First-principles data

At the r2SCAN+U level, FeVO4-II shows a compression modulus of 101 GPa. As measured, FeVO4 (P2/c) has a bulk modulus of 174 GPa (high-pressure powder XRD). At the r2SCAN meta-GGA level, CoTe2 [Pbcn, no. 60] shows a compression modulus of 77 GPa. According to r2SCAN meta-GGA, Au2InGe3As [Pmma, no. 51] has a compression modulus of 75 GPa. According to r2SCAN meta-GGA, BaHfSi3O9 [P-6c2, no. 188] has a compression modulus of 112 GPa. At the r2SCAN meta-GGA level, Ba3NiO5 [I4/mcm] shows a compression modulus of 78 GPa. According to r2SCAN meta-GGA, Th2Co2In [P4/mbm] has a compression modulus of 70 GPa. According to r2SCAN+rVV10, PbLa3Sb4Se4S8 [P1, no. 1] has a compression modulus of 40 GPa. According to r2SCAN meta-GGA, Ni8Cu3Ga4Sn2Ge2 [R-3m, no. 166] has a compression modulus of 151 GPa. According to r2SCAN meta-GGA, NiIrSi2 [Pmn21] has a compression modulus of 205 GPa. At the r2SCAN meta-GGA level, Hf6O11F2 [P-1] shows a compression modulus of 104 GPa. At the r2SCAN meta-GGA level, K9BaO(CN2)4F [P2, no. 3] shows a compression modulus of 34 GPa. According to r2SCAN meta-GGA, MnHf2N4 [P63/mmc] has a compression modulus of 233 GPa. At the r2SCAN+rVV10 level, KY2AsTe2 [P-3m1, no. 164] shows a compression modulus of 44 GPa. At the r2SCAN+U level, BaFeO2 [P4_2/mmc, no. 131] shows a compression modulus of 109 GPa. At the r2SCAN meta-GGA level, KPt2AgAu2 [Cmmm, no. 65] shows a compression modulus of 81 GPa. At the r2SCAN meta-GGA level, Nb8Si11As5 [Amm2, no. 38] shows a compression modulus of 162 GPa. At the r2SCAN meta-GGA level, Cs6CaV2O8Te [P-3m1, no. 164] shows a compression modulus of 24 GPa. According to r2SCAN meta-GGA, NiPdIn2 [Fm-3m, no. 225] has a compression modulus of 135 GPa. According to r2SCAN meta-GGA, BaIr2P4 [I4/mmm, no. 139] has a compression modulus of 130 GPa. According to r2SCAN meta-GGA, Mg3W2O10 [Pbcn, no. 60] has a compression modulus of 132 GPa. According to r2SCAN meta-GGA, Li8Sr3Ca3Si4N12 [P2, no. 3] has a compression modulus of 101 GPa. At the r2SCAN+rVV10 level, Rb7Ce3GdMnS12 [C2, no. 5] shows a compression modulus of 41 GPa. According to r2SCAN meta-GGA, Tl3Hf4Zr2N4 [P-6m2] has a compression modulus of 147 GPa. At the r2SCAN meta-GGA level, Ba2YO3F [P4/nmm] shows a compression modulus of 83 GPa.